Simulation summary

According to BLYP, PdRb₂H₄ (P4₂/mnm, #136) has a volume of 23 Å³/atom. Experiment gives it a volume of 20.60 Å³/atom (diffraction).

According to r²SCAN+rVV10, Be2Ge2PSbAs2 (C2) has a volume of 20 Å³/atom.

At the HSE06 level, LaMoN2 (P4/mmm) shows a volume of 14 Å³/atom.

At the PET-OMAD-S (machine-learned potential) level, Sr2CaAu (Pnma) shows a volume of 36 Å³/atom.

At the PBEsol level, Ir₃YB₂ (P6/mmm, #191) shows a volume of 13 Å³/atom. Experimentally, Ir3YB2 (C2/m) has a volume of 13.18 Å³/atom (diffraction).

According to r2SCAN, Sr4Pd4Au4As4Bi3Sb (I4mm) has a volume of 24 Å³/atom.

At the LDA+U level, UO2Cl2 (R-3m) shows a volume of 19 Å³/atom. As measured, UO2Cl2 (Pnma) has a volume of 20.99 Å³/atom (diffraction).

At the PET-OMat-S (machine-learned potential) level, Ag4Si (P-421c) shows a volume of 18 Å³/atom.

According to PET-OMat-S (machine-learned potential), copper molybdate-III (P1̄, #2) (remark: not the ground state) has a volume of 12 Å³/atom. In experiments on CuMoO4 (P-1), the volume is 11.13 Å³/atom (diffraction).

At the rVV10 level, Pt₃TeS₅ (Cm, #8) shows a volume of 21 Å³/atom.

At the PBEsol level, AgSbH₆ (Fm3̄m, #225) shows a volume of 13 Å³/atom.

At the PBEsol level, CuFe₂Zr₃ (P4/mmm, #123) shows a volume of 16 Å³/atom.

At the PET-MAD-S 1.6 (machine-learned potential) level, BeBaPH (P3m1, #156) shows a volume of 17 Å³/atom.

According to r2SCAN, MoSi2-type CuZr₂ has a volume of 19 Å³/atom. In the lab, it shows a volume of 19.33 Å³/atom (diffraction).

At the PBEsol level, SnRhIrSc₃ (I4/mmm, #139) shows a volume of 18 Å³/atom.

At the PBEsol level, HfSi₃O₈ (Immm, #71) shows a volume of 9 Å³/atom.